{"formula": "BaTiS3", "sg": "Cc, No. 9", "xc": "r²SCAN shifted to the HSE06 gap", "refractive index at 589 nm (at 46° from a)": 2.92, "refractive index at 589 nm (along b)": 2.98, "refractive index at 589 nm (at 38° from c)": 3.49, "experimental value": "BaTiS3 (P63/mmc): refractive index = 2.61 (in the basal plane, polarised FTIR with ellipsometry)"}
{"formula": "Co2Ni3", "sg": "R-3m", "xc": "DFT (r2SCAN)", "permittivity at 633 nm (ε1)": -11, "permittivity at 633 nm (ε2)": 21}